DFT results

According to r2SCAN meta-GGA, GeO2 (I41/amd) (remark: doubtful: it includes the strain energy of another functional's geometry) has an energy relative to the P6222 phase of -86.20 meV atom⁻¹.

At the r2SCAN meta-GGA level, hexagonal HfZr5N6 (P-6m2) (biaxial ε∥ = +1.2%, (10-10) plane) shows an atomic volume of 12.2 Å³ per atom.

At the GGA-PBEsol level, monoclinic In6P5Sb (Cm) shows an E_form of -0.16 eV/atom.

At the GGA-PBEsol level, monoclinic In2Ga5P2Sb5 (Cm) shows an average distance from the P site to its 4 nearest neighbors of 2.456 Å.

According to PET-OMAD-S (machine-learned potential), orthorhombic Ba2SrTi3O9 (Amm2) has an atomic volume of 12.4 Å³ per atom.

At the GGA-PBEsol level, MgCuP (Pnma) (-1% biaxial strain in the (100) plane) shows an atomic volume of 14.3 Å³ per atom.

According to GGA-PBEsol, tetragonal LaTaO4 (P-4m2) (fixed LuTaO4 cell) has a calculated band-gap energy of 1.41 eV.

According to GGA-PBEsol, tetragonal ordered Hf0.25Zr0.75O2 (P-4m2) has a calculated band-gap energy of 4.07 eV.

According to GGA-PBE, chalcopyrite CuInSe2 (I-42d) (-2% strain applied along the [001] axis) has an a of 5.910 Å, a c-axis length of 11.56 Å, a mass per unit volume of 5.530 g/cc, a mean nearest-neighbour (NN) spacing of 2.492 Å, a smallest first-neighbour distance of selenium of 2.439 Å and a maximum distance from Se to its first-shell neighbors of 2.652 Å. When unstrained CuInSe2 (chalcopyrite, I-42d) is measured, the density is 5.77 g/cm³. When unstrained CuInSe2 (I-42d) is measured, a = 5.785, c = 11.596 Å (diffraction).

At the r2SCAN meta-GGA level, tetragonal HfTiVN3 (I4mm) (biaxial ε∥ = -1.2%, (001) plane) shows an out-of-plane strain ε⊥ for the (001) orientation of 0.596 %.

According to GGA-PBEsol, tetragonal Pb2ZrNbO6 (P4mm) has an atomic volume of 14.0 Å³ per atom.

According to r2SCAN meta-GGA, YbZrWO6 (P4mm) (on the lattice of YbTiWO6) (remark: doubtful) has a near-Fermi-level density of states (DOS, window half-width ≈ 0.2 eV) of 0.038 states/eV per atom.